Computed values

PET-MAD-S 1.6 (machine-learned potential) predicts that Ga3Al3P5As (space group Pmm2) (+1% uniaxial strain along [100]) has a volume per atom of 20.9 A^3/atom. GGA-PBE predicts that alpha-GaPO4 (space group P3121) (at 8 GPa) has a volume per atom of 11.6 A^3/atom. When GaPO4 (P3121) at ambient pressure is measured, the volume is 12.60 Å³/atom (173 K, diffraction). PET-OMAD-S (machine-learned potential) gives Ti6ZnSn (space group P-6m2) a volume per atom of 16.6 A^3/atom. GGA-PBE predicts that Ga5AlN6 (space group Cm) (+4.5% biaxial strain in the (100) plane) has a volume per atom of 12.3 A^3/atom. PET-OMat-S (machine-learned potential) predicts that Hf3Nb2Mo3N8 (space group Pm) (+3% uniaxial strain along [100]) has a volume per atom of 11.3 A^3/atom. GGA-PBEsol gives ErNbO4 (space group I-4m2) (+2% biaxial strain in the (001) plane) a volume per atom of 14.6 A^3/atom. GGA-PBE gives ilmenite MgSnO3 a volume per atom of 11.7 A^3/atom. GGA-PBEsol gives ordered InP0.5As0.25Sb0.25 (space group P-4m2) (+1.5% biaxial strain in the (001) plane) a volume per atom of 28.6 A^3/atom.